Crystal  Space group  System  Functional  Computed direct gap Eg,dir [eV]  experiment
CaIrO3-type magnesium metagermanate  -  -  HSE06@PBE  4.539  MgGeO3 (Pbca): optical gap 5.68 eV (polycrystal, 295 K, diffuse reflectance)
ordered Ga0.5Sc0.5N  P-4m2  -  DFT-LDA  2.795  -
Li2HfMoO6  R3  -0.8% biaxial strain in the (0001) plane  HSE  4.564  -
zinc-blende gallium phosphide  -  -  PBEsol0  3.454  smallest direct gap 2.8 eV (zincblende, Γ15v to Γ1c)
barium selenide  Fm-3m  keeping the BaTe lattice  PBE0  3.826  unstrained BaSe (NaCl type, Fm-3m): smallest direct gap 3.66 eV (single crystal, 2 K, direct gap at X point)
Li2SrNb2O7  Cmcm  -0.75% biaxial strain in the (001) plane  HSE06@PBE  3.726  -
K2LiAs  P6_3/mmc  -  HSE06@PBE  1.086  -
chalcostibite-type copper antimony diselenide  -  -1.5% biaxial strain parallel to (001)  r²SCAN  0.835  -
Na3BiO4  Cmmm  under biaxial strain of -2.4% in the (001) plane, other dimensions fixed  HSE06@PBE  2.554  unstrained Na3BiO4 (monoclinic, P2/c): band gap 2.61 eV (powder)
Al5InN6  P-3m1  +3.6% shear deformation between [1-100] and [0001]  r²SCANh  4.822  -
ordered Ga0.75In0.25P  P3m1  -  PBE0@PBE  2.377  -
GaAlNP  Cm  -3% biaxial strain parallel to (010)  GW (G0W0@PBE)  1.153  -
Cd3ZnSe2Te2  P3m1  under uniaxial strain of -4.5% in the [0001] direction, other dimensions fixed  HSE06@PBE  0.890  -
HfZr2TiO8  Cmmm  -2% biaxial strain parallel to (001)  mBJ  3.600  -
SrMgSeTe  R3m  -  PBE0@PBE  3.188  -
Rb2LiBiCl6  P4/mmm  -  GW (G0W0@PBE)  2.707  -
ScInGaN3  P3m1  +0.75% axial strain in the [1-100] direction  GW (G0W0@PBE)  1.309  -
Cd5ZnTe6  P3m1  +2.25% biaxial strain parallel to (11-20)  PBE0@PBE  2.030  -
ordered AlAs0.5Sb0.5  Cm  +1.6% biaxial strain parallel to (100)  GGA-PBEsol  0.493  -
BiSbS3  Cm  -  HSE06@PBE  0.807  -
CuAgAl2Se4  I-4  -  r²SCAN  1.468  -
SnGeSeTe  R3m  under biaxial strain of +3% in the (0001) plane, other dimensions fixed  B3LYP  1.099  -
SrBaTi2O6  P4/mmm  -  HSE  3.318  SrBaTi2O6 (alloy, Pm-3m): smallest direct gap 3.96 eV (film, optical transmittance)
Pb2TiSnO6  P4/mmm  -  revPBE  1.869  -